First-principles data

(010)-oriented Ti<sub>2</sub>HfSe surface (No. 63), 14.6-Å-thick slab; r2SCAN+SOC; E<sub>vac</sub> − E<sub>F</sub> 3.64 eV
(110)-oriented PdRuAs surface (No. 216), 6.1-Å-thick slab; r2SCAN+SOC; electronic DOS in a window of about ±0.2 eV centered on the Fermi energy 0.775 states/eV per atom
BiFr<sub>3</sub> (No. 139); PBEsol; Voigt-Reuss-Hill Poisson ratio ν<sub>VRH</sub> 0.315
Sc2CS (P63/mmc), (11-20) surface, 5.1 Å film; HSE06; electron affinity χ 3.11 eV
(100)-oriented SnMgNa<sub>2</sub>Se<sub>4</sub> surface (No. 82), 13.8-Å-thick slab; HSE06; electron affinity χ 3.83 eV
Rh<sub>4</sub>ZrLa<sub>2</sub>Sb<sub>3</sub> (No. 115); HISS; electronic DOS in a window of about ±0.4 eV centered on the Fermi energy 0.490 states/eV per atom
PbSr<sub>4</sub>Se<sub>5</sub> (No. 87); PBEsol (remark: without LO-TO splitting); highest phonon wavenumber at q = 0 (without LO–TO splitting) 149 cm-1
Zr<sub>4</sub>Hf<sub>3</sub>N<sub>7</sub> (No. 146), nitrogen-site chlorine (site 2 of 3), 1 out of 14; r2SCAN; length of lattice vector a 8.632 Å; length of lattice vector c 7.997 Å; mean dopant-site bond length (CN = 6) 2.542 Å; ΔV<sub>atom</sub>/V<sub>atom</sub> 3.537 %
SnNiZr<sub>4</sub> (No. 124), neutral tin vacancy, 24-atom host supercell, chemical potentials taken from the elemental phases; AM05 (remark: doubtful: it includes the strain energy of another functional's geometry); ΔE<sub>f</sub> 2.47 eV
MoNbTa<sub>2</sub>Te<sub>8</sub> (No. 44), tellurium-site phosphorus (site 4 of 4), 6.25% P doping; r2SCAN+rVV10 (remark: doubtful: the cells may differ in a second way, such as a distortion that only some of them made, so their differences needn't come from the stated change); electronic DOS in a window of about ±0.4 eV centered on the Fermi energy 0.551 states/eV per atom
Fe<sub>9</sub>Mo<sub>2</sub>Sc (No. 166), neutral molybdenum vacancy, 36 atoms/cell; r2SCAN (remark: doubtful); electronic DOS in a window of about ±0.4 eV centered on the Fermi energy 0.738 states/eV per atom; DOS spin polarization near E<sub>F</sub> 5.98 %; largest atomic spin magnetic moment 2.478 Bohr magnetons
CoScC<sub>2</sub>, film, in (100) orientation,, t ≈ 12 Å, outermost Co atoms replaced with Ni; r2SCAN; electronic DOS in a window of about ±0.2 eV centered on the Fermi energy 0.353 states/eV per atom
AgCu2 (P-3m1), (11-20) surface, 6.7 Å film; EAM (force field); surface energy 1.18 J m-2
CuBC4N4 (P-43m), Al substituting for B, 1 in 4; DD-r2SCANH; calculated largest energy gap near the Fermi level 6.003 eV; calculated E<sub>gap</sub> (HOMO-LUMO) 6.003 eV
Ti3TaC2 (R-3m), neutral C vacancy (next to 2 Ta and 4 Ti), 24-atom cell, from the pure elements; PBEsol; ΔE<sub>f</sub> 2.89 eV
(11-20)-oriented Cu<sub>2</sub>LaSrAs<sub>2</sub> surface (No. 164), 6.2-Å-thick slab; r2SCAN+SOC (remark: doubtful: it includes the strain energy of another functional's geometry); surface energy 1.09 J m-2
Zr5AlSb3 (P63/mcm), neutral Zr-on-Al antisite, 36-atom cell, from the pure elements; r2SCAN-L (remark: doubtful: it includes the strain energy of another functional's geometry); ΔE<sub>f</sub> 2.50 eV
MnP-type IrSi; vdW-DF-cx (remark: doubtful: it includes the strain energy of another functional's geometry); formation energy per atom -0.68 eV atom⁻¹ [measured: formation enthalpy -134 kJ/mol (298 K)]
Ti5O2, (001) film, about 8 Å thick, with Hf for the outermost Ti; r2SCAN; E<sub>vac</sub> − E<sub>F</sub> 3.01 eV
Al4SbP3 (P-43m); r2SCAN; crystallographic density D<sub>x</sub> 2.970 g/cm3; ⟨d<sub>NN</sub>⟩ 2.428 Å; length of lattice vector a 5.650 Å; mean P–neighbor distance (4 nearest neighbors) 2.407 Å; mean Sb–neighbor distance (4 nearest neighbors) 2.574 Å
IrWO<sub>4</sub> (No. 65); LDA; formation energy per atom -1.83 eV atom⁻¹
Rh<sub>5</sub>La<sub>2</sub>B<sub>4</sub> (No. 69), rhodium-site platinum (site 1 of 3), 1 out of 15; r2SCAN+rVV10; substitutional energy 0.17 eV
Ti<sub>8</sub>C<sub>5</sub> (No. 166), carbon-site chlorine (site 2 of 3), 20% Cl doping; LDA (VWN); electronic DOS in a window of about ±0.4 eV centered on the Fermi energy 0.544 states/eV per atom
Zr<sub>6</sub>SiSb<sub>2</sub> (No. 189); r2SCAN; volume per atom 21.7 Å³/atom
FePd5 (Cmmm), (010) surface, 17.2 Å film; PET-OMat-S (machine-learned potential); surface energy 1.47 J m-2
CdMgSTe (No. 24); PBEsol+D3; calculated largest energy gap near the Fermi level 1.339 eV; calculated E<sub>gap</sub> (HOMO-LUMO) 1.339 eV
(11-20)-oriented Zn<sub>2</sub>HgMgS<sub>4</sub> surface (No. 160), 7.8-Å-thick slab; LDA; electron affinity χ 3.99 eV
NbCl4 (C2/m); r2SCAN+D3(BJ); mean Nb–neighbor distance (7 nearest neighbors) 2.501 Å
(110)-oriented Co<sub>3</sub>ZrHf<sub>2</sub> surface (No. 123), 6.6-Å-thick slab; PBEsol; surface energy 1.86 J m-2
(100)-oriented Bi<sub>2</sub>Se<sub>2</sub>Te surface (No. 71), 8.5-Å-thick slab; HSE12s; calculated band gap 1.56 eV [measured: bulk Bi2Se2Te (alloy, R-3m): band gap 0.25 eV (ARPES at 10-80 K)]
A15 Mo<sub>3</sub>Si, molybdenum-site hafnium, 8.33% Hf doping; OFR2; electronic DOS in a window of about ±0.4 eV centered on the Fermi energy 0.471 states/eV per atom
GaCaBa (No. 129); r2SCAN; electronic DOS in a window of about ±0.2 eV centered on the Fermi energy 1.695 states/eV per atom